DFT results

* Sr4Po3S (Pm-3m): PET-MAD-S 1.6 (machine-learned potential) V/N 37 Å³ per atom
* orthorhombic AuC2N3 (Cmcm, no. 63), (001)-plane biaxial strain: +2.4%: r2SCAN+D3(BJ) V/N 14 Å³ per atom
* tetragonal ordered Si0.25Ge0.75 (I-42d, no. 122): PET-OMAD-S (machine-learned potential) V/N 22 Å³ per atom
* triclinic Cu2InBTe3Se (P1, no. 1): HSE06 hybrid DFT V/N 25 Å³ per atom
* orthorhombic Ti3PtN (Pmmm, no. 47): MACE-MPA-0 (machine-learned potential) V/N 14 Å³ per atom
* Ti4PtLi (P4/mmm), -2.4% biaxial strain in the (110) plane: r2SCAN meta-GGA V/N 16 Å³ per atom
* Li2HgGeS2Te2 (C2): r2SCAN meta-GGA V/N 26 Å³ per atom
* triclinic lithium cadmium borate (P-1, no. 2): MACE-MPA-0+D3(BJ) (machine-learned potential) V/N 11 Å³ per atom [lab value: volume 10.99 Å³/atom (diffraction)]
* trigonal ordered CdSe0.5S0.5 (P3m1, no. 156), 3/3 superlattice: r2SCAN meta-GGA V/N 27 Å³ per atom
* monoclinic ordered SrBr0.75Cl1.25 (Pm, no. 6): PET-OMAD-S+D3(BJ) (machine-learned potential) V/N 29 Å³ per atom
* pyrite-type PbO2 (Pa-3): DFT-LDA V/N 13 Å³ per atom [lab value: PbO2 (P42/mnm): volume 13.88 Å³/atom (diffraction)]
* cubic Sr2Pb (Fm-3m, no. 225): DFT (PBEsol) V/N 42 Å³ per atom [lab value: Sr2Pb (Pnma): volume 38.47 Å³/atom (diffraction)]
* tetragonal KSe8 (I-4m2, no. 119): HSE06 hybrid DFT V/N 36 Å³ per atom
* cubic dicalcium silicide, uniaxial strain ε = +4.5% along [001]: r2SCAN meta-GGA V/N 32 Å³ per atom
* tetragonal Ag2CuSbS4 (I-4, no. 82): r2SCAN meta-GGA V/N 22 Å³ per atom
* LiCuIn2Se4 (I-42m): HSE06 hybrid DFT V/N 25 Å³ per atom
* hexagonal Sc3Sn (P63/mmc, no. 194): HSE06 hybrid DFT V/N 23 Å³ per atom
* tetragonal Cu4S3O (I-42m, no. 121), pressurized to 2.5 GPa: PET-MAD-S 1.6 (machine-learned potential) V/N 15 Å³ per atom
* hexagonal HfSiC2 (P63mc, no. 186): r2SCAN meta-GGA V/N 13 Å³ per atom
* trigonal In3As2S (P-3m1, no. 164): DFT-LDA V/N 22 Å³ per atom
* tetragonal NaAlGeO4 (I-4, no. 82): SevenNet-l3i5 (machine-learned potential) V/N 15 Å³ per atom
* In2Ga5As7 (R3m): HSE06 hybrid DFT V/N 24 Å³ per atom
* trigonal HfSn2S6 (P-31m, no. 162): r2SCAN+D3(BJ) V/N 23 Å³ per atom
* HgZn3Se3Te (P3m1): PET-OMat-S (machine-learned potential) V/N 27 Å³ per atom